First-principles data

## BeNa2SiSe4 (I-4)
PET-OMat-S (machine-learned potential) results
remark: doubtful: the cell is unstable against strain in DFT
shear modulus (Hill average): 11.78 GPa
Young's modulus (Hill average): 31.62 GPa
elastic constant C11: 69.97 GPa
elastic constant C12: 22.78 GPa
elastic constant C13: 27.18 GPa
elastic constant C33: 31.13 GPa

## TiNbCN (P-6m2)
PET-MAD-S 1.6 (machine-learned potential) results
shear modulus (Hill average): 102.1 GPa
Young's modulus (Hill average): 263.6 GPa
elastic constant C11: 321.9 GPa
elastic constant C12: 224.5 GPa
elastic constant C13: 54.07 GPa
elastic constant C33: 589.9 GPa
observed: TiNbCN (alloy, Fm-3m): Young's modulus 460 GPa (sound velocity)

## HfV5 (P2/m)
PET-OMAD-S (machine-learned potential) results
shear modulus (Hill average): 28.18 GPa
Young's modulus (Hill average): 79.44 GPa
Poisson's ratio (Hill average): 0.410
longitudinal speed of sound in a polycrystal: 4.681 km/s
transverse speed of sound in a polycrystal: 1.832 km/s
elastic Debye temperature: 254.8 K

## Hf5Nb4C6 (P1)
PET-OMAD-S (machine-learned potential) results
shear modulus (Hill average): 95.84 GPa
Young's modulus (Hill average): 244.0 GPa
highest zone-centre vibration of the computed cell: 632.2 cm⁻¹
energy of mixing from Hf3C2 and Nb3C2 in the R-3m structure: -13.52 meV/atom
Poisson's ratio (Hill average): 0.273
longitudinal speed of sound in a polycrystal: 5.329 km/s

## Nb4Cu8AlGa3 (I4/mmm)
PET-OMAD-S (machine-learned potential) results
shear modulus (Hill average): 45.30 GPa
Young's modulus (Hill average): 122.8 GPa
highest zone-centre vibration of the computed cell: 310.9 cm⁻¹
energy of mixing from NbCu2Al and NbCu2Ga in the P4/mmm structure: -0.289 meV/atom
Poisson's ratio (Hill average): 0.356
longitudinal speed of sound in a polycrystal: 4.889 km/s

## tribarium tungstate (P21/c)
DFT (PBEsol) results
shear modulus (Hill average): 32.06 GPa
Young's modulus (Hill average): 87.29 GPa
Poisson's ratio (Hill average): 0.361

## Ba5Sr4 (I4/mmm)
PET-MAD-S 1.6 (machine-learned potential) results
shear modulus (Hill average): 5.13 GPa
Young's modulus (Hill average): 12.96 GPa
elastic constant C11: 10.34 GPa
elastic constant C12: 7.68 GPa
elastic constant C13: 8.39 GPa
elastic constant C33: 14.30 GPa

## Ca5Mg (P4/mmm)
SevenNet-l3i5 (machine-learned potential) results
remark: doubtful: it relaxed to a cell whose proportions differ from the given one's by over 8%
shear modulus (Hill average): 7.47 GPa
Young's modulus (Hill average): 19.67 GPa
elastic constant C11: 29.18 GPa
elastic constant C12: 10.10 GPa
elastic constant C13: 15.75 GPa
elastic constant C33: 20.14 GPa

## Sc5AsTe5 (C2/m)
PET-OMat-S (machine-learned potential) results
shear modulus (Hill average): 34.81 GPa
Young's modulus (Hill average): 85.84 GPa
Poisson's ratio (Hill average): 0.233
longitudinal speed of sound in a polycrystal: 4.325 km/s
transverse speed of sound in a polycrystal: 2.552 km/s
elastic Debye temperature: 282.4 K

## HgZn3Te4 (Cm)
MACE-MPA-0 (machine-learned potential) results
shear modulus (Hill average): 18.00 GPa
Young's modulus (Hill average): 47.27 GPa
Poisson's ratio (Hill average): 0.313
longitudinal speed of sound in a polycrystal: 3.326 km/s
transverse speed of sound in a polycrystal: 1.736 km/s
elastic Debye temperature: 183.1 K

## Ba2ZnNAs (P21/m)
PET-OMAD-S (machine-learned potential) results
shear modulus (Hill average): 25.18 GPa
Young's modulus (Hill average): 63.65 GPa
Poisson's ratio (Hill average): 0.264
longitudinal speed of sound in a polycrystal: 3.742 km/s
transverse speed of sound in a polycrystal: 2.119 km/s
elastic Debye temperature: 238.6 K

## PdPt3Te8 (R-3)
MACE-MPA-0 (machine-learned potential) results
shear modulus (Hill average): 24.95 GPa
Young's modulus (Hill average): 66.92 GPa
elastic constant C11: 100.3 GPa
elastic constant C12: 52.89 GPa
elastic constant C13: 54.91 GPa
elastic constant C33: 105.4 GPa